Simulation summary

Calculations on Li5BiO5 (C2/m, no. 12) with DFT-HSE06 yield a theoretical VBM–CBM gap of 2.99 eV.
Calculations on Ni4CuSn2Sb (I4/mmm, no. 139) with HISS yield a theoretical VBM–CBM gap of 0.00 eV.
Calculations on K2ZrTaS6 (Fm-3m, no. 225) with DFT-r2SCAN yield a theoretical VBM–CBM gap of 0.00 eV.
With r2SCAN+rVV10, we obtain for ZrAg3 (Pm-3m) a theoretical VBM–CBM gap of 0.00 eV.
Calculations on villiaumite (NaF) with HSE06@PBE yield a theoretical VBM–CBM gap of 8.51 eV. In the lab, NaF (Fm-3m) shows a band gap of 11.5 eV.
Calculations on Sn5CdTe6 (C2/m, no. 12) (ε_[010] = +3%, uniaxial) with SG4 yield a theoretical VBM–CBM gap of 0.00 eV.
Calculations on Y3ScO6 (R3, no. 146) with revM11 yield a theoretical VBM–CBM gap of 11.59 eV.
With DFT-HSE06, we obtain for ordered Ta0.25Nb0.75P2 (P1, no. 1) (under biaxial strain of +1.2% in the (001) plane) a theoretical VBM–CBM gap of 0.00 eV.
With DFT-HSE06, we obtain for Cd4Hg2SeSTe4 (C222, no. 21) (+1% biaxial strain parallel to (001), zero out-of-plane strain) a theoretical VBM–CBM gap of 0.70 eV.
With TPSS, we obtain for Rb2AgYF6 (Fm-3m, no. 225) (lattice fixed to that of Rb2KYF6) a theoretical VBM–CBM gap of 3.42 eV.
With HSE06+D3, we obtain for CO2 phase I (1 GPa) a theoretical VBM–CBM gap of 8.69 eV.
With vdW-DF-C09, we obtain for CoNi2Pb (P4/mmm, no. 123) a theoretical VBM–CBM gap of 0.00 eV.
With PBE0, we obtain for CaAu2GeS2Se2 (C2) (+2.4% biaxial strain in the (100) plane) a theoretical VBM–CBM gap of 2.42 eV.
Calculations on AgCu2GaSe4 (I-42m, no. 121) with DFT-HSE06 yield a theoretical VBM–CBM gap of 0.00 eV.
Calculations on C28H12F4N4O2S2 (P-1, no. 2) (4 GPa) with DFT (LDA) yield a theoretical VBM–CBM gap of 0.27 eV.
Calculations on Mn3Ir (P63/mmc) (at 2 GPa) with DFT-r2SCAN yield a theoretical VBM–CBM gap of 0.00 eV. When Mn3Ir (L12 (AuCu3 type), Pm-3m) at ambient pressure is measured, the band gap is 0 eV (metallic, no gap).
Calculations on C4H7I2NS2 (Cc, no. 9) (5 GPa) with HISS yield a theoretical VBM–CBM gap of 3.61 eV.
With vdW-DF2, we obtain for Ti3Ga4 (Immm, no. 71) a theoretical VBM–CBM gap of 0.00 eV.
Calculations on ScIrRh2 (P4/mmm, no. 123) with LAK yield a theoretical VBM–CBM gap of 0.00 eV.
With evGW0@r2SCAN, we obtain for MgHg2Zn3Se6 (Pmm2) (at 2 GPa) a theoretical VBM–CBM gap of 1.54 eV.
With DD-RSH-CAM, we obtain for half-Heusler TiPtGe (F-43m, no. 216) a theoretical VBM–CBM gap of 1.42 eV.
Calculations on Hf6ScGaN (F-43m) with DFT-r2SCAN yield a theoretical VBM–CBM gap of 0.00 eV.
With HISS, we obtain for C12H10N2Te2 (P1, no. 1) (4.5 GPa) a theoretical VBM–CBM gap of 2.23 eV.
With MN12-SX, we obtain for C8H14O4 (P1, no. 1) (1.5 GPa) a theoretical VBM–CBM gap of 6.88 eV.